First-principles data

Cs2Hg3S4 in Ibam by AM05 → average volume per atom 29.9 Å3/atom [measured: volume = 29.19 Å³/atom (293 K, diffraction)]
post-perovskite CaPtO₃ by r2SCAN, corrected for spin-orbit coupling → ΔH_f -1.81 eV/atom
CsCl-type LuPd by PBE+D3 → net spin moment 0.00 μB per atom
BeI2 in I41/acd by rev-vdW-DF2 → average volume per atom 32.6 Å3/atom [measured: volume = 33.01 Å³/atom (diffraction)]
Ca3WO6 in P21/c by BEEF-vdW → ΔH_f -2.87 eV/atom [measured: formation enthalpy = -2930.5 kJ/mol (298 K)]
rutile magnesium fluoride in P4₂/mnm, no. 136 by BLYP (remark: the highest polar mode's) → transverse optical phonon frequency at the Γ point 416 cm^-1
NdScO3 in Pnma by DFT (PBEsol) → K_0 173 GPa
trigonal slaked lime in P3̄m1, no. 164 by r2SCAN0 → G (polycrystalline average) 22.6 GPa, isotropic Young's modulus 56.3 GPa, orientation-averaged Poisson's ratio 0.245, C11 112 GPa, C12 35.4 GPa, C13 10.5 GPa [measured: shear modulus = 20.9 GPa (single crystal, Brillouin scattering), Young's modulus = 51.4 GPa (single crystal, Brillouin scattering), Poisson's ratio = 0.23 (single crystal, Brillouin scattering), C11 = 102 GPa (single crystal, Brillouin scattering), C12 = 32 GPa (portlandite, single crystal, Brillouin spectroscopy), C13 = 8.9 GPa (single crystal, Brillouin scattering)]
Ag2MoI4O14 in C2/c by r2SCANh → ΔH_f -0.59 eV/atom
monoclinic KSb₅S₈ in Pc, no. 7 by revPBE (remark: it relaxed far from the starting structure) → average volume per atom 36.2 Å3/atom
orthorhombic cesium metavanadate in Pbcm, no. 57, geometry optimized with r2SCAN by DD-RSH-CAM with spin-orbit coupling → calculated band gap 7.07 eV [measured: optical gap = 3.37 eV (powder, indirect, Tauc plot)]
goslarite (ZnSO₄·7H₂O) by RPBE → G (polycrystalline average) 8.56 GPa, isotropic Young's modulus 21.6 GPa, orientation-averaged Poisson's ratio 0.263, C11 29.2 GPa, C12 13.2 GPa, C13 9.3 GPa
orthorhombic Ba₃Gd₂P₄S₁₆ in Pbcn, no. 60 by BEEF-vdW → average volume per atom 26.5 Å3/atom [measured: volume = 24.87 Å³/atom (293 K, diffraction)]
tetragonal cobalt fluoride in P4₂/mnm, no. 136 by RPBE → ΔH_f -1.69 eV/atom [measured: formation enthalpy = -692 kJ/mol, or -2.39 eV/atom (298 K, thermochemical tables)]
monoclinic NaAsS₂ in P2₁/c, no. 14 by r2SCAN+rVV10 → average volume per atom 22.7 Å3/atom [measured: volume = 23.00 Å³/atom (diffraction)]
cubic Pd₂TiIn in Fm3̄m, no. 225 by LAK → a 6.520 angstrom [measured: a = 6.365 Å]
beta-silver molybdate by vdW-DF-cx → average volume per atom 14.2 Å3/atom [measured: volume = 14.45 Å³/atom (298 K, diffraction)]
rhombohedral cuprous chromite in R3̄m, no. 166 by r2SCAN meta-GGA → ΔH_f -1.76 eV/atom [measured: formation enthalpy = -670.8 kJ/mol, or -1.738 eV/atom (delafossite 3R, powder, 298 K, third-law analysis of literature emf data with measured heat capacity)]
orthorhombic rubidium tetrachlorocuprate in Cmce, no. 64 by HSE06+D3 → spin magnetic moment μ_S on the copper atom 0.66 μB
monoclinic tantalum pentachloride in C2/m, no. 12 by r2SCAN meta-GGA → cohesive energy per atom 4.00 eV/atom
C40 TaSi2 in P6422 by r2SCAN+D3 → net spin moment 0.00 μB per atom
Cs2CdGe3S8 in P212121 by SCAN → average volume per atom 29.4 Å3/atom [measured: volume = 28.32 Å³/atom (293 K, diffraction)]
ferroelectric lithium niobate in R3c, no. 161 by rev-vdW-DF2 → G (polycrystalline average) 65.5 GPa, isotropic Young's modulus 165 GPa, orientation-averaged Poisson's ratio 0.259, C11 200 GPa, C12 62.1 GPa, C13 68.3 GPa [measured: shear modulus = 68 GPa, Young's modulus = 170 GPa, Poisson's ratio = 0.25, C11 = 200 GPa (trigonal, single crystal, 298 K, adiabatic), C12 = 53 GPa (single crystal, constant field), C13 = 72 GPa]
orthorhombic LGSe in Pna2₁, no. 33 by HSE06+D3 → calculated band gap 3.39 eV [measured: band gap = 3.34 eV (single crystal, 298 K)]